optB86b-vdW run on NbWAl₆ [No. 123], 16 GPa finished: cell volume per atom = 14.0 A^3/atom
SCAN run on Cu2WS4 [P-42m], +3% biaxial strain in the (001) plane, other dimensions held finished: computed Eg^dir = 1.815 eV
r2SCAN run on La₂Sc₂InN₅ [No. 12] finished: directionally averaged hole effective mass (harmonic mean) = 0.742 m0
vdW-DF-cx run on Fe2GaSb [Pmn21] (remark: doubtful: it includes the strain energy of another functional's geometry) finished: E_f = 0.08 eV atom⁻¹
MACE-MPA-0 (machine-learned potential) run on cubic spinel CuCr₂O₄ finished: cell volume per atom = 10.6 A^3/atom; vs experiment: CuCr2O4 (I41/amd): volume 10.10 Å³/atom (293 K, diffraction)
PBE run on ScCuS₂ [No. 156] finished: cell volume per atom = 18.4 A^3/atom; vs experiment: volume 18.40 Å³/atom (diffraction)
PET-MAD-S 1.6 (machine-learned potential) run on half-Heusler MgCuSb [F-43m], +1.5% biaxial strain in the (001) plane finished: elastic strain energy = 3.061 meV/atom, average in-plane stress (σxx + σyy)/2 (tensile > 0) = 1.623 GPa
HSE06@PBE run on HfSn3O8 [Pmmm], +1.5% biaxial strain in the (010) plane finished: computed bandgap = 3.12 eV
PET-OMAD-S (machine-learned potential) run on GaSe [No. 194], (112̄0) in-plane biaxial strain of +3%, no out-of-plane cell relaxation finished: elastic strain energy = 15.75 meV/atom, average in-plane stress (σxx + σyy)/2 (tensile > 0) = 3.747 GPa
HSE06@PBE run on CdZnSe₂ [No. 156] finished: computed bandgap = 1.53 eV; vs experiment: CdZnSe2 (alloy, F-43m): band gap 2.1 eV (experimental value quoted from Adachi's 2009 compilation)
r2SCAN run on CaMnO₃ [No. 62] (remark: not the ground state) finished: maximum local spin moment = 2.784 μ_B; vs experiment: ordered moment 2.7 μB (perovskite, for Mn, 97% of Mn as Mn4+)
r2SCAN run on PdAu₂In₃ [No. 65], biaxial ε∥ = -1%, (100) plane finished: cell volume per atom = 21.5 A^3/atom
PBE run on L11 PtCu [No. 166] finished: cell volume per atom = 14.0 A^3/atom
PBEsol run on Co₃Pd [No. 12], biaxial ε∥ = +1.5%, (001) plane finished: magnetization M = 1.36 μ_B/atom
PBEsol run on MgGeNP [No. 156], -1% [112̄0] uniaxial strain finished: average transverse strain = 0.215 %
GFN1-xTB (tight binding) run on GeSi₄ [No. 160], +3% [112̄0] uniaxial strain finished: elastic strain energy = 6.934 meV/atom, uniaxial stress (tension positive) = 3.248 GPa